LaO2 (Immm)
functional: HSE12+SOC
theoretical smallest direct gap: 4.989 eV

YVN$_{2}$ (P6$_{3}$/mmc)
functional: HSE
theoretical smallest direct gap: 0.753 eV

Cs$_{2}$HgClBr$_{3}$ (Immm)
functional: LDA
theoretical smallest direct gap: 2.130 eV

ThPo2Br2 (C2/m), (001) surface, 6.7 Å film
functional: HSE
theoretical smallest direct gap: 1.714 eV

(1 1 0)-oriented fluorite-type mercuric fluoride surface, 3.9 Å slab
functional: BEEF-vdW
theoretical smallest direct gap: 1.666 eV

(0 0 1)-oriented Pb$_{3}$S$_{2}$Se surface (Immm), 12.7 Å slab
functional: HISS
theoretical smallest direct gap: 1.841 eV

(1 0 0)-oriented orthorhombic perovskite scandium aluminate surface, 7.8 Å slab
functional: r2SCAN+D3(BJ)
theoretical smallest direct gap: 3.779 eV

(0 1 0)-oriented LaSeO$_{3}$F surface (P2$_{1}$/m), 7.4 Å slab
functional: HSE
remark: doubtful: the cells may differ in a second way, such as a distortion that only some of them made, so their differences needn't come from the stated change
theoretical smallest direct gap: 5.943 eV

(1 0 0)-oriented BaMgBiF surface (P4/nmm), 7.0 Å slab
functional: HSE
theoretical smallest direct gap: 0.921 eV
lab value: bulk BaMgBiF (LaOAgS-type (1111) tetragonal, P4/nmm): band gap = 0.9 eV (powder, diffuse reflectance)

Pb2Cd2S3Te (Cm)
functional: GAM
theoretical smallest direct gap: 1.222 eV

(11$\bar{2}$0)-oriented KIrS$_{2}$ surface (P$\bar{3}$m1), 7.3 Å slab
functional: HSE12+SOC
theoretical smallest direct gap: 1.832 eV

(0 1 0)-oriented Al$_{3}$BNP$_{3}$ surface (Cm), 5.2 Å slab
functional: HSE12
theoretical smallest direct gap: 1.141 eV

CsRbBr$_{2}$F$_{2}$ (I4mm)
functional: HSE
theoretical smallest direct gap: 3.887 eV

Li2ZnSiS4 (I-4), (100) surface, 8.3 Å film
functional: GGA-PBEsol
theoretical smallest direct gap: 3.149 eV

Sb$_{4}$S$_{3}$Se$_{3}$ (Pmc2$_{1}$), nanosheet, thickness 1 layer
functional: HSE06@PBE
theoretical smallest direct gap: 1.876 eV
lab value: Sb4S3Se3 (alloy, Pnma): band gap = 1.33 eV (nanostructure, optical absorption)

(0 1 0)-oriented K$_{2}$HgTe$_{2}$ surface (C2/m), 7.0 Å slab
functional: HSE
theoretical smallest direct gap: 2.671 eV

(11$\bar{2}$0)-oriented ScAgTe$_{2}$ surface (R3m), 6.3 Å slab
functional: HISS+SOC
theoretical smallest direct gap: 1.971 eV

In$_{2}$GaN$_{3}$ (P$\bar{3}$m1)
functional: HSE
theoretical smallest direct gap: 1.673 eV

(0 0 1)-oriented Y$_{2}$SnTe$_{4}$ surface (C2/m), 20.3 Å slab
functional: HSE
theoretical smallest direct gap: 1.210 eV

(1 0 0)-oriented Pb$_{2}$CdS$_{3}$ surface (Imm2), 4.2 Å slab
functional: rev-vdW-DF2
theoretical smallest direct gap: 1.779 eV

(0 0 1)-oriented ullmannite-type IrBiSe surface, 12.6 Å slab
functional: LDA
theoretical smallest direct gap: 0.280 eV

GaAl4N2As3 (R3m), (11-20) surface, 3.7 Å film
functional: HISS
remark: doubtful: the cells may differ in a second way, such as a distortion that only some of them made, so their differences needn't come from the stated change
theoretical smallest direct gap: 2.820 eV

Pb2SO4F2 (C2/c), (001) surface, 16.4 Å film
functional: MS0
theoretical smallest direct gap: 4.119 eV

Sr$_{3}$BeN$_{2}$O (P4/mmm)
functional: GGA-PBEsol
theoretical smallest direct gap: 1.123 eV

Ag$_{3}$PSe$_{4}$ (Pmn2$_{1}$)
functional: HLE17
theoretical smallest direct gap: 1.197 eV

(0 1 0)-oriented CdZn$_{3}$S$_{3}$Se surface (Cm), 7.8 Å slab
functional: HSE
theoretical smallest direct gap: 3.325 eV

(1 1 0)-oriented Ga$_{2}$NP surface (Pmc2$_{1}$), 12.1 Å slab
functional: HSE
theoretical smallest direct gap: 2.027 eV

BiSb2GaTe6 (Cm), sheet, 1 layer
functional: r2SCAN+D3(BJ)-ATM
theoretical smallest direct gap: 0.622 eV

(0 1 0)-oriented Ga$_{2}$Al$_{2}$PSb$_{3}$ surface (Cm), 6.3 Å slab
functional: r²SCAN
theoretical smallest direct gap: 0.405 eV

PbCdOCl$_{2}$ (P2$_{1}$/c)
functional: HSEsol
theoretical smallest direct gap: 4.354 eV

RhSbS$_{3}$ (P2$_{1}$/m), nanosheet, 2 monolayers
functional: HISS
theoretical smallest direct gap: 1.478 eV

lithium cyanide (LiCN) (Pnma), (1 1 0) facet, 10.1 Å slab
functional: PBEsol+D3
theoretical smallest direct gap: 5.306 eV